First-principles data

At the DFT-HSE06 level, ordered CuGaSe₁.₅Te₀.₅ (space group C2, monoclinic) shows a min. Ga–1NN distance of 2.436 Å and a longest Ga bond length in the first coordination shell of 2.602 Å.

According to r²SCAN+D3(BJ), MgBi2O6 (space group C2/m) has an E_form of -1.24 eV atom⁻¹.

According to rVV10, Al2B (space group P-3m1) has a cell volume per atom of 14.3 Å^3/atom.

In experiments on CuInS2 (chalcopyrite, I-42d), the band gap is 1.6 eV (single crystal, optical absorption). According to DFT (LDA), CuAu-ordered CuInS2 (space group P-4m2) has a computed lowest direct band-gap energy E_dir of 0.191 eV.

At the DFT-r2SCAN level, NbPt₂ (space group Immm, orthorhombic) (+0.8% biaxial strain parallel to (001)) (remark: without LO-TO splitting) shows a highest Γ-point phonon frequency of 186 cm^-1.

At the DFT-PBEsol level, Ga2S2Se (space group Imm2) shows an E_form of -0.63 eV atom⁻¹.

According to DFT-r2SCAN, AgGa₅S₄Se₄ (space group P4̄2m, tetragonal) has an E_form of -0.71 eV atom⁻¹.

According to DFT-HSE06, RbCd2BO3BrCl (space group R3) has a cell volume per atom of 26.7 Å^3/atom.

According to HISS, B2 PdCu has a D(E) averaged from about 0.2 eV below to about 0.2 eV above EF of 0.164 states/eV per atom and an average band velocity magnitude at EF of 12.30 10⁵ m/s.

At the DFT-r2SCAN level, ordered In₀.₂Ga₀.₈P₀.₈Sb₀.₂ (space group R3m, rhombohedral) (constrained to the InGa₄As₄Sb lattice) shows a D(E) averaged from about 0.2 eV below to about 0.2 eV above EF of 0.077 states/eV per atom.

At the SevenNet-0 (machine-learned potential) level, TaNbGe (space group Fmmm) (+1% uniaxial strain along [001]) shows a cell volume per atom of 17.3 Å^3/atom.

According to DFT-PBEsol, Ba₂SeH₂ (space group P3̄m1, trigonal) has a Debye temperature from elastic constants of 228.1 K.

According to HISS, CoGe₂ (space group Fm3̄m, cubic) has a cell volume per atom of 14.1 Å^3/atom.

According to PET-OMat-S (machine-learned potential), MoIr₅ (space group Cmmm, orthorhombic) has an E_form of -0.22 eV atom⁻¹.

At the PET-OMat-S (machine-learned potential) level, Ni₂CuAl₃ (space group Cmmm, orthorhombic) shows an E_form of -0.52 eV atom⁻¹.

In the lab, SnS (Pnma) shows a smallest direct gap of 1.29 eV (orthorhombic layered Pmcn, 300 K, polarised photoluminescence). According to DFT-PBEsol, α-SnS (space group Pnma, orthorhombic) (remark: doubtful: it relaxed to a cell whose proportions differ from the given one's by over 8%) has a computed lowest direct band-gap energy E_dir of 0.674 eV.